Computed values

[rev-vdW-DF2] TiW2NbSi4 (No. 25) (remark: without LO-TO splitting): highest zone-center phonon frequency = 417 cm⁻¹
[PET-OMat-S (machine-learned potential)] CoFeN2 (No. 115), (001) plane strained biaxially by +0.8% (remark: without LO-TO splitting): highest zone-center phonon frequency = 607 cm⁻¹
[rigid-ion Morse (force field)] ZrO2 (Pca21) (remark: without LO-TO splitting): highest zone-center phonon frequency = 890 cm⁻¹ [lab value: ZrO2 (monoclinic, P21/c): highest zone-centre phonon = 753 cm⁻¹ (powder, Raman spectroscopy)]
[PBE+D3(BJ)] In8TeSSe6 (R3m), -3% biaxial strain in the (0001) plane (remark: without LO-TO splitting): highest zone-center phonon frequency = 276 cm⁻¹
[PBE+D3(BJ)] ordered Sn0.5Si0.5Sb (No. 160) (remark: doubtful: differences from other cells or methods may come from unequal k-meshes, smearings or other settings; without LO-TO splitting): highest zone-center phonon frequency = 374 cm⁻¹
[PET-OMAD-S (machine-learned potential)] Y2Sc2InN5 (No. 139) (remark: without LO-TO splitting): highest zone-center phonon frequency = 643 cm⁻¹
[LDA] TiS2 (No. 164) (remark: without LO-TO splitting): highest zone-center phonon frequency = 393 cm⁻¹
[LDA] GeAs2STe3 (No. 160) (remark: without LO-TO splitting): highest zone-center phonon frequency = 234 cm⁻¹
[PET-OMAD-S (machine-learned potential)] SiC (R-3m) (remark: without LO-TO splitting): highest zone-center phonon frequency = 951 cm⁻¹ [lab value: SiC (3C (zinc blende), F-43m): highest zone-centre phonon = 797.5 cm⁻¹ (292 K, FTIR reflectance)]
[SevenNet-0 (machine-learned potential)] ε-Fe, (10-10) plane strained biaxially by +2.25% (remark: without LO-TO splitting): highest zone-center phonon frequency = 142 cm⁻¹
[PET-MAD-S 1.6 (machine-learned potential)] SnP (I4mm), -1% biaxial strain in the (001) plane (remark: without LO-TO splitting): highest zone-center phonon frequency = 278 cm⁻¹
[PBEsol] In2GaP3 (No. 44), -0.8% [001] uniaxial strain (remark: without LO-TO splitting): highest zone-center phonon frequency = 362 cm⁻¹
[PET-OMat-S+D3(BJ) (machine-learned potential)] Al2SeS (R3m), on the lattice of Ga2SeS (remark: without LO-TO splitting): highest zone-center phonon frequency = 466 cm⁻¹
[MACE-MPA-0 (machine-learned potential)] LiHgAs3O6 (R3) (remark: without LO-TO splitting): highest zone-center phonon frequency = 780 cm⁻¹
[PBE] Ag3Zn (No. 221) (remark: without LO-TO splitting): highest zone-center phonon frequency = 160 cm⁻¹
[PET-OMat-S (machine-learned potential)] Ta4AlGeC2 (No. 187) (remark: without LO-TO splitting): highest zone-center phonon frequency = 649 cm⁻¹
[PET-OMAD-S (machine-learned potential)] Ge3Si7 (R3m) (remark: without LO-TO splitting): highest zone-center phonon frequency = 491 cm⁻¹ [lab value: Ge3Si7 (alloy, Fd-3m): highest zone-centre phonon = 499 cm⁻¹ (film, Raman)]
[PBE] Ni2PI (P-6m2) (remark: without LO-TO splitting): highest zone-center phonon frequency = 299 cm⁻¹
[LDA] HfSi (Cmmm) (remark: without LO-TO splitting): highest zone-center phonon frequency = 322 cm⁻¹
[PBEsol] gray tin (Sn), (001) plane strained biaxially by -0.75% (remark: without LO-TO splitting): highest zone-center phonon frequency = 184 cm⁻¹ [lab value: Sn (diamond cubic (alpha-Sn), Fd-3m): highest zone-centre phonon = 198 cm⁻¹ (film, 300 K, Raman spectroscopy)]
[LDA] Sn2GeSi5 (P-42m) (remark: without LO-TO splitting): highest zone-center phonon frequency = 445 cm⁻¹
[MACE-MPA-0 (machine-learned potential)] SrAl2HfO6 (No. 155) (remark: without LO-TO splitting): highest zone-center phonon frequency = 776 cm⁻¹
[PET-OMat-S (machine-learned potential)] Ba2FeTaO6 (No. 123) (remark: without LO-TO splitting): highest zone-center phonon frequency = 690 cm⁻¹
[optB88-vdW] ordered In0.5Ga0.5N (No. 166) (remark: without LO-TO splitting): highest zone-center phonon frequency = 527 cm⁻¹